DFT results

According to PBEsol, ScHfIn4 in F-43m, cubic (remark: without LO-TO splitting) has a highest zone-center phonon frequency of 263 cm⁻¹.
At the PET-OMat-S (machine-learned potential) level, KNaPH in P3m1 (remark: without LO-TO splitting) shows a highest zone-center phonon frequency of 2150 cm⁻¹.
At the MACE-MPA-0 (machine-learned potential) level, MgAu4Sb2 in P42/mnm (remark: without LO-TO splitting) shows a highest zone-center phonon frequency of 299 cm⁻¹.
At the SevenNet-0 (machine-learned potential) level, La2Hf2O5Se2 in I4/mmm (remark: without LO-TO splitting) shows a highest zone-center phonon frequency of 733 cm⁻¹.
According to SevenNet-0 (machine-learned potential), Mg2ScCrO6 in C2/m, monoclinic (remark: without LO-TO splitting) has a highest zone-center phonon frequency of 659 cm⁻¹.
At the PBEsol level, Au2CuIn in P4/mmm, tetragonal (remark: without LO-TO splitting) shows a highest zone-center phonon frequency of 163 cm⁻¹.
At the PBEsol level, yttrium aluminum garnet (Y3Al5O12) (remark: without LO-TO splitting) shows a highest zone-center phonon frequency of 847 cm⁻¹. Experimentally, it has a highest zone-centre phonon of 857 cm⁻¹ (garnet, powder, 300 K, Raman spectroscopy).
At the MACE-MPA-0 (machine-learned potential) level, Hg3ZnS2Se2 in P3m1, trigonal (remark: without LO-TO splitting) shows a highest zone-center phonon frequency of 260 cm⁻¹.
At the PBEsol level, TaMoNiAl in F-43m, cubic (remark: without LO-TO splitting) shows a highest zone-center phonon frequency of 300 cm⁻¹.
According to SevenNet-0 (machine-learned potential), Mg2SnSi2O8 in C2/m, monoclinic (remark: without LO-TO splitting) has a highest zone-center phonon frequency of 760 cm⁻¹.
According to MACE-MPA-0+D3(BJ) (machine-learned potential), InGaAl4Bi4P2 in Cm (remark: without LO-TO splitting) has a highest zone-center phonon frequency of 394 cm⁻¹.
According to PBEsol, HfCrAl6 in P4/mmm (remark: without LO-TO splitting) has a highest zone-center phonon frequency of 353 cm⁻¹.
According to PET-OMat-S (machine-learned potential), WRu6Ti5 in Cmmm, orthorhombic (remark: without LO-TO splitting) has a highest zone-center phonon frequency of 315 cm⁻¹.
At the PET-OMat-S (machine-learned potential) level, HfVSi in P-62m (remark: without LO-TO splitting) shows a highest zone-center phonon frequency of 446 cm⁻¹.
According to MACE-MPA-0 (machine-learned potential), lithium zinc orthosilicate (Li2ZnSiO4) in C2/m, monoclinic (remark: without LO-TO splitting) has a highest zone-center phonon frequency of 654 cm⁻¹.
According to MACE-MPA-0 (machine-learned potential), Hf2CoAl3 in Cmmm (remark: without LO-TO splitting) has a highest zone-center phonon frequency of 328 cm⁻¹.
At the MACE-MPA-0 (machine-learned potential) level, Ba2SrGaO in P4/mmm, tetragonal (remark: without LO-TO splitting) shows a highest zone-center phonon frequency of 208 cm⁻¹.
At the MACE-MPA-0 (machine-learned potential) level, Co4Ga3Pb in R-3m, rhombohedral (remark: without LO-TO splitting) shows a highest zone-center phonon frequency of 221 cm⁻¹.
According to PET-OMat-S (machine-learned potential), Mo6Ru7 in R-3m, rhombohedral (remark: without LO-TO splitting) has a highest zone-center phonon frequency of 306 cm⁻¹.
At the PET-MAD-S 1.6 (machine-learned potential) level, Au2HgSiSe3Te in Cm, monoclinic (remark: doubtful: it relaxed to a cell whose proportions differ from the given one's by over 8%; without LO-TO splitting) shows a highest zone-center phonon frequency of 416 cm⁻¹.
At the MACE-MPA-0+D3(BJ) (machine-learned potential) level, ZnGe2O5 in P-1 (remark: without LO-TO splitting) shows a highest zone-center phonon frequency of 785 cm⁻¹.
At the optB88-vdW level, CdAlCl5 in Immm, orthorhombic (remark: without LO-TO splitting) shows a highest zone-center phonon frequency of 347 cm⁻¹.
According to MACE-MPA-0 (machine-learned potential), TaMoFe4 in P-3m1, trigonal (remark: without LO-TO splitting) has a highest zone-center phonon frequency of 285 cm⁻¹.
According to SevenNet-0 (machine-learned potential), Li2Ga2O3Te in C2, monoclinic (remark: without LO-TO splitting) has a highest zone-center phonon frequency of 598 cm⁻¹.
At the PBEsol level, hexagonal hafnium diboride (ε_[0001] = +3%, uniaxial) (remark: without LO-TO splitting) shows a highest zone-center phonon frequency of 840 cm⁻¹.
At the PET-MAD-S 1.6 (machine-learned potential) level, Nb4CN3 in Cmmm, orthorhombic (remark: without LO-TO splitting) shows a highest zone-center phonon frequency of 718 cm⁻¹.
According to PBEsol, KAgF2 in Pmma, orthorhombic (remark: without LO-TO splitting) has a highest zone-center phonon frequency of 308 cm⁻¹.
According to EAM (force field), TaPd12 in Im-3, cubic (remark: without LO-TO splitting) has a highest zone-center phonon frequency of 203 cm⁻¹.
At the SOGGA level, Pb2Lu2O5 in P4/mmm, tetragonal (remark: without LO-TO splitting) shows a highest zone-center phonon frequency of 736 cm⁻¹.
At the PET-OMat-S (machine-learned potential) level, HfFePb in Pnma (remark: without LO-TO splitting) shows a highest zone-center phonon frequency of 232 cm⁻¹.
According to SevenNet-l3i5 (machine-learned potential), Sc4Pd5In in P4/mmm (remark: without LO-TO splitting) has a highest zone-center phonon frequency of 251 cm⁻¹.
According to PBEsol, Ni4Au3In3 in P2/m, monoclinic (remark: without LO-TO splitting) has a highest zone-center phonon frequency of 233 cm⁻¹.